Calculated properties

Task: estimate the PBEsol result for an atomically thin sheet of Na2H6SnSe6.
Answer: calculated band gap 1.9 eV

Q: What does PBE+D3 give for SnZnO3 in Pnma?
A: The calculated band gap is 0.9 eV.
In the lab, SnZnO3 (R-3) shows an optical gap of 3.7 eV (at an unstated temperature, by optical absorption).